We ran SevenNet-0 (machine-learned potential) on CuSnO3 (#148) and found that its volume per atom is 11.7 Å³ per atom.
We ran PBE on Ag2Co2AlGaO6 (#25) (ferromagnetic) and found that its volume per atom is 11.7 Å³ per atom.
We ran PBEsol on spinel CdCr2O4 (Fd-3m) and found that its volume per atom is 11.3 Å³ per atom. In the lab, CdCr2O4 (Fd-3m) shows a volume of 11.34 Å³/atom (diffraction).
We ran rVV10 on beta-MgCl2 (ε_biax = +1% in the (0001) plane) and found that its volume per atom is 22.6 Å³ per atom. Experimentally, unstrained MgCl2 (P-3m1) has a volume of 22.68 Å³/atom (diffraction).
We ran PBE on Ga4Sb3P (#215) and found that its volume per atom is 27.6 Å³ per atom.
We ran SevenNet-0 (machine-learned potential) on Hf3CoNiSi3 (#38) (ε_biax = -0.8% in the (001) plane) and found that its volume per atom is 15.2 Å³ per atom.
When MoO2Se (#123) is calculated with PET-OMat-S (machine-learned potential), the volume per atom is 18.3 Å³ per atom.
When NdLaCo10 (#47) (ε_biax = -1% in the (100) plane) is calculated with PBE, the volume per atom is 14.1 Å³ per atom.
We ran MACE-MPA-0+D3(BJ) (machine-learned potential) on O3-NaRhO2 (R-3m) and found that its volume per atom is 10.9 Å³ per atom. Experiment gives it a volume of 10.75 Å³/atom (diffraction).
When Lu4Ti3O12 (R-3) (at 8 GPa) is calculated with MACE-MPA-0 (machine-learned potential), the volume per atom is 10.7 Å³ per atom.
We ran r²SCAN on AgCu5Sn2 (#25) (ε_biax = -1.6% in the (001) plane) and found that its volume per atom is 14.8 Å³ per atom.
We ran PET-OMat-S (machine-learned potential) on Ta3NbIr8 (#156) and found that its volume per atom is 16.1 Å³ per atom.